Cr23C6 (Fm-3m): calculated and measured properties

Volume: calculated: optB88-vdW 10.08 Å³/atom; PBE 10.1 Å³/atom; LDA 9.55 Å³/atom; SCAN 10.25 Å³/atom; PBE0 12 Å³/atom; r2SCAN 10.61 Å³/atom; HSE06 12.04 Å³/atom; BLYP 10.46 Å³/atom; MACE-MPA-0 (a learned potential that was trained on PBE), at its own relaxed structure and not DFT's 10.06 Å³/atom; PBEsol 9.79 Å³/atom; r2SCAN+rVV10 10.33 Å³/atom; r2SCAN0 12.36 Å³/atom; r2SCANh 11.76 Å³/atom; RPBE 10.29 Å³/atom | experiment: 10.41 Å³/atom (diffraction)
Density: calculated: r2SCAN 6.85 g/cm³; PBEsol 7.42 g/cm³ | experiment: 6.99 g/cm³ (cubic, theoretical (fully dense)); 6.95 g/cm³ (cubic)
Cohesive energy: calculated: r2SCAN+rVV10 4.5 eV/atom; r2SCAN 4.25 eV/atom | experiment: 5.02 eV per atom (cubic, atomization energy from thermochemical data at 298 K)
Band gap: calculated: RPBE 0.00 eV; HSE06 0.00 eV; HSE06+D3 0.00 eV; HSEsol 0.00 eV; PBEsol 0.00 eV; r2SCAN0 0.53 eV; r2SCAN 0.00 eV; r2SCAN+rVV10 0.00 eV; r2SCAN+D3 0.00 eV; vdW-DF3-opt2 0.00 eV; PBE0 0.53 eV; optB86b-vdW 0.00 eV; rVV10 0.00 eV; LDA 0.00 eV | experiment: 0 eV (metallic, no gap)
Formation energy: calculated: HSE06 0.775 eV/atom; PBE -0.079 eV/atom; vdW-DF-cx -0.138 eV/atom; LDA -0.147 eV/atom; r2SCAN0 0.205 eV/atom; HSEsol 0.157 eV/atom; PBE+D3 -0.104 eV/atom; SevenNet-l3i5 (machine-learned potential) -0.187 eV/atom; r2SCAN 0.092 eV/atom; vdW-DF2 0.032 eV/atom; vdW-DF3-opt2 -0.118 eV/atom; PBE0 0.195 eV/atom; PBEsol -0.141 eV/atom; mBEEF 0.192 eV/atom | experiment: -87.2 kcal/mol, or -0.13 eV/atom (formation enthalpy, 298 K); -328.44 kJ/mol, or -0.11738 eV/atom (formation enthalpy, 298 K); -341 kJ/mol, or -0.122 eV/atom (formation enthalpy, 298.15 K, oxygen-saturated carbide, third-law CO equilibrium)
Lattice constant a: calculated: revPBE 10.59 Å; RPBE 10.61 Å; PBE+D3 10.46 Å; optB88-vdW 10.53 Å; revTPSS 10.46 Å; SCAN 10.59 Å; PBEsol 10.43 Å; PBE 10.54 Å; vdW-DF3-opt2 10.48 Å; r2SCAN 10.66 Å; LDA 10.35 Å; r2SCAN+D4 10.63 Å; rev-vdW-DF2 10.49 Å; optB86b-vdW 10.49 Å | experiment: 10.6 Å